The (100) surface of intermetallic TiAl$_2$ in Cmmm, no. 65 (film thickness 9.8 Å) was studied in DFT-PBE, where its E$_{vac}$ − E$_F$ equals 4.19 eV.
ZrVP in Pnma was studied in DFT (LDA), where its density of states within about 0.4 eV of the Fermi energy equals 0.502 states/eV per atom.
The (11-20) surface of PdAuSn2 in P-3m1 (6.4 Å film) was studied in PET-MAD-S 1.6 (machine-learned potential), where its surface energy equals 0.88 J/m^2.
SnPbSSe in R3m, no. 160 was studied in PET-OMat-S (machine-learned potential), where its shear modulus (VRH average) equals 14.73 GPa, its isotropic Young's modulus in the Voigt–Reuss–Hill (VRH) scheme equals 39.10 GPa, its elastic tensor component C$_{11}$ equals 68.05 GPa, its elastic tensor component C$_{12}$ equals 26.13 GPa, its elastic tensor component C$_{13}$ equals 28.52 GPa and its elastic tensor component C$_{33}$ equals 43.54 GPa.
The (10-10) surface of 4H-silicon carbide (d$_{slab}$ = 10.7 Å, hydrogen termination) was studied in DFT-HSE06, where its conduction band minimum below the vacuum level equals 2.05 eV.
Within DFT-PBEsol, the (001) surface of indium bismuthide in P4/nmm, no. 129 (film thickness 4.9 Å) is found to have a surface energy of 0.30 J/m^2.
Within PW91, As$_{\mathrm{Si}}$ in cobalt hafnium silicide (Co$_2$HfSi$_2$) in I4/mmm, no. 139 (1-in-10 replacement) is found to have a density of states within about 0.4 eV of the Fermi energy of 0.562 states/eV per atom.
Within PBE0@PBE, the (010) surface of indium(I) iodide in Cmcm, no. 63 (film thickness 18.7 Å) is found to have a calculated direct gap E$_g$,dir of 2.373 eV.
I substituting for Se (site 1 of 4) in Hf3ZrSe8 in P-3m1 (4.17% I) was studied in PBE+D3(BJ), where its unit cell dimension a equals 3.720 Å, its unit-cell parameter c equals 24.54 Å, its average bond length at the dopant site (3 nearest neighbors) equals 2.976 Å and its relative change in volume per atom equals 1.043 %.
The (001) surface of PdPtSe$_2$S$_2$ in P2$_1$/c, no. 14 (film thickness 8.4 Å) was studied in DFT (LDA), where its ⟨d$_{NN}$⟩ equals 2.263 Å, its film thickness (nucleus to nucleus) equals 7.685 Å and its shortest nearest-neighbor distance equals 2.093 Å.
The (001) surface of intermetallic PdNi$_2$ in C2/c, no. 15 (film thickness 6.3 Å) was studied in vdW-DF, where its density of states within about 0.2 eV of the Fermi energy equals 1.781 states/eV per atom, its spin polarisation near the Fermi level equals -83.88 % and its highest spin magnetic moment among all atomic sites equals 0.793 μB.
Measurements on InGaO3 (P63/mmc) find a volume of 11.42 Å³/atom (diffraction). InGaO3 in R32 was studied in MACE-MPA-0 (machine-learned potential), where its atomic volume equals 11.6 Å3/atom.